First-principles data

SrSn₂Br₅Cl in Cm, monoclinic, cell parameters taken from SrPb₂Br₅Cl by DFT-PBEsol (remark: without LO-TO splitting) => highest-frequency Γ mode without LO–TO splitting 177 1/cm
Sb₂Se₂Te in R-3m, rhombohedral, at 3 GPa by rev-vdW-DF2 (remark: without LO-TO splitting) => highest-frequency Γ mode without LO–TO splitting 196 1/cm
ZrTiHfS6 in Cm by MACE-MPA-0+D3(BJ) (machine-learned potential) (remark: without LO-TO splitting) => highest-frequency Γ mode without LO–TO splitting 343 1/cm
LiRh2In in Fm-3m by DFT-r2SCAN (remark: without LO-TO splitting) => highest-frequency Γ mode without LO–TO splitting 376 1/cm
ScInN2 in R3m, -1.5% biaxial strain in the (0001) plane, other dimensions held by DFT-r2SCAN (remark: without LO-TO splitting) => highest-frequency Γ mode without LO–TO splitting 616 1/cm
CN in Pnnm, orthorhombic, -1.5% isotropic strain within the (010) plane by HISS (remark: without LO-TO splitting) => highest-frequency Γ mode without LO–TO splitting 1513 1/cm [experiment: unstrained CN (Pbca): highest zone-centre phonon = 2340 cm⁻¹ (20 K, Raman spectroscopy)]
VRh in Cmmm, orthorhombic by DFT-HSE06 (remark: without LO-TO splitting) => highest-frequency Γ mode without LO–TO splitting 367 1/cm
ordered Hg₀.₂Zn₀.₈Te in R3m, rhombohedral, +3% uniaxial strain parallel to [1-100] by MACE-MPA-0 (machine-learned potential) (remark: without LO-TO splitting) => highest-frequency Γ mode without LO–TO splitting 177 1/cm
LuPdCuSn in F-43m, cubic, cell parameters taken from ScPdCuSn by PET-MAD-S 1.6 (machine-learned potential) (remark: without LO-TO splitting) => highest-frequency Γ mode without LO–TO splitting 159 1/cm
Rb₂MgCdAs₂ in P-4m2, tetragonal by PET-MAD-S 1.6 (machine-learned potential) (remark: without LO-TO splitting) => highest-frequency Γ mode without LO–TO splitting 250 1/cm
HfCo₂Ag in P4/mmm, tetragonal, cell parameters taken from HfCo₂Cu by BEEF-vdW (remark: without LO-TO splitting) => highest-frequency Γ mode without LO–TO splitting 271 1/cm
GeTiO₄ in C222₁, orthorhombic by DFT-PBEsol (remark: without LO-TO splitting) => highest-frequency Γ mode without LO–TO splitting 998 1/cm
W₂GaC in P6₃/mmc, hexagonal, at 4.5 GPa by MACE-MPA-0 (machine-learned potential) (remark: without LO-TO splitting) => highest-frequency Γ mode without LO–TO splitting 416 1/cm
hexagonal diamond elemental tin in P6₃/mmc, hexagonal, -1% isotropic strain within the (0001) plane by GFN1-xTB (tight binding) (remark: without LO-TO splitting) => highest-frequency Γ mode without LO–TO splitting 227 1/cm [experiment: unstrained Sn (β-Sn, I41/amd): highest zone-centre phonon = 132.5 cm⁻¹ (Γ5 mode, neutron scattering)]
2H-SnS2 in P-3m1, +2.4% uniaxial strain along [11-20], other dimensions held by rev-vdW-DF2 (remark: without LO-TO splitting) => highest-frequency Γ mode without LO–TO splitting 321 1/cm [experiment: unstrained SnS2 (P-3m1): highest zone-centre phonon = 339 cm⁻¹ (single crystal, room-temperature far-infrared reflectivity)]
PbMg2ZnSeTe3 in Amm2 by DFT-r2SCAN (remark: without LO-TO splitting) => highest-frequency Γ mode without LO–TO splitting 221 1/cm